Task: estimate the DFT-PBEsol result for Ca4TeSIBr (#10).
Answer: electronic density of states near the Fermi level (within about 0.4 eV) 0.480 states/eV per atom, Hill shear modulus 19.94 GPa, isotropic Young's modulus in the Voigt–Reuss–Hill (VRH) scheme 50.28 GPa, maximum zone-centre phonon frequency ω_max of the modelled cell 259.6 1/cm, Ca4TeSI2–Ca4TeSBr2 mixing energy (P2/m endmembers as reference) 21.46 meV atom⁻¹ and Hill-averaged Poisson ratio 0.261

Q: What does MACE-MPA-0 (machine-learned potential) give for PtNi2Co3 (#123) (remark: without LO-TO splitting)?
A: The highest phonon wavenumber at q = 0 (without LO–TO splitting) is 233 1/cm.

Experimentally, unstrained V2O5 (Pmmn) has an optical gap of 2.31 eV (powder, diffuse reflectance).
Q: What does revM11 give for orthorhombic vanadium(V) oxide (#59) (strained +2.25% in shear between [010] and [100])?
A: The calculated band gap is 9.18 eV.

Task: estimate the DFT-PBEsol result for aluminum niobate (#119) (relaxed from the Imm2 structure).
Answer: calculated band gap 1.77 eV

Q: What does B1WC give for Ca2CuN2 (#12)?
A: The calculated minimum vertical band gap is 1.410 eV.

Task: estimate the PET-OMAD-S (machine-learned potential) result for Ga4PBi2Sb (#160).
Answer: ΔH_f -0.03 eV per atom

In experiments on unstrained Au (Fm-3m), the density is 19.3 g/cm³ (pure).
Task: estimate the DFT-r2SCAN result for hcp gold (+0.5% [11-20] uniaxial strain).
Answer: density 18.59 g/cm^3, average distance from each atom to its closest neighbor 2.884 angstrom, shortest Au–X distance (X in the first shell) 2.884 angstrom and longest center-to-vertex distance in the Au coordination polyhedron 2.952 angstrom

Task: estimate the DFT-HSE06 result for TiIr2Al (#139).
Answer: atomic volume 14.1 Å³ per atom

Task: estimate the r2SCAN+D3(BJ) result for Bi4Se4ICl3 (Cm).
Answer: ΔH_f -0.74 eV per atom

Q: What does DFT (LDA) give for MgHfN2 (#141)?
A: The ΔH_f is -1.85 eV per atom.

Q: What does DFT-r2SCAN give for Ta3Pd (Pm-3n)?
A: The atomic volume is 17.2 Å³ per atom.

Q: What does DFT-PBEsol give for BaNiSn2Ge (#107)?
A: The atomic volume is 23.0 Å³ per atom.

Q: What does GFN1-xTB (tight binding) give for MoWS6 (#12) (remark: doubtful: the cell and its end members may not have kept one structure)?
A: The MoS3–WS3 mixing energy (Imma endmembers as reference) is -10.94 meV atom⁻¹.

Task: estimate the DFT-r2SCAN result for Ca2La2Ir (P4/mmm).
Answer: electronic density of states near the Fermi level (within about 0.4 eV) 0.890 states/eV per atom and maximum zone-centre phonon frequency ω_max of the modelled cell 218.2 1/cm

Task: estimate the DFT-r2SCAN result for Mg2PtSn (#123).
Answer: electronic density of states near the Fermi level (within about 0.2 eV) 0.352 states/eV per atom, direction-averaged Drude plasma frequency 7.656 eV, Drude plasma frequency for light polarized in the basal plane 8.092 eV, c-axis unscreened plasma energy 6.698 eV, product of resistivity and electron mean free path, averaged over directions 10.07 10⁻¹⁶ Ω m² and (ρλ)_ab 9.264 10⁻¹⁶ Ω m²

Task: estimate the rVV10 result for Hf2TaSe3Te3 (#156).
Answer: bulk modulus B_0 33 GPa

Task: estimate the DFT-PBEsol result for Mg7ZnSn4 (#215) (constrained to the Mg7ZnGe4 lattice).
Answer: calculated band gap 0.00 eV

Task: estimate the DFT-PBEsol result for Sr2ZrTiO6 (#6).
Answer: m_h* (harmonic average over directions) 2.898 m₀, Hill shear modulus 31.71 GPa, isotropic Young's modulus in the Voigt–Reuss–Hill (VRH) scheme 83.69 GPa, maximum zone-centre phonon frequency ω_max of the modelled cell 824.5 1/cm, SrTiO3–SrZrO3 mixing energy (P21/m endmembers as reference) 7.616 meV atom⁻¹ and Hill-averaged Poisson ratio 0.320

Task: estimate the MS-B86bl result for RbCrS2 (#160).
Answer: total magnetic moment per atom 0.75 μB per atom

Task: estimate the DFT-HSE06 result for SrCr2C2 (#139) (under biaxial strain of +0.5% in the (001) plane).
Answer: lowest q = 0 optical phonon frequency ν_opt (minus sign if imaginary) 71.94 1/cm

Task: estimate the DFT-PBEsol result for Ta3W2Mo (#10) (remark: without LO-TO splitting).
Answer: highest phonon wavenumber at q = 0 (without LO–TO splitting) 225 1/cm

Measurements on HfSiO4 (amorphous) find a band gap of 6.0 eV.
Task: estimate the HISS result for reidite-type hafnium silicate.
Answer: calculated band gap 7.70 eV

Experiment gives GaN (P63mc) a volume of 11.52 Å³/atom (diffraction).
Task: estimate the GFN1-xTB (tight binding) result for wurtzite GaN (P63mc).
Answer: atomic volume 13.0 Å³ per atom

Task: estimate the DFT-HSE06 result for VO (R-3m).
Answer: electronic density of states near the Fermi level (within about 0.2 eV) 0.448 states/eV per atom and average v_F 8.213 10⁵ m/s